CaAlF5 (C2/c): theory against experiment

Volume
- calculated, r2SCAN: 11.41 Å³/atom
- experiment: 13.09 Å³/atom (diffraction)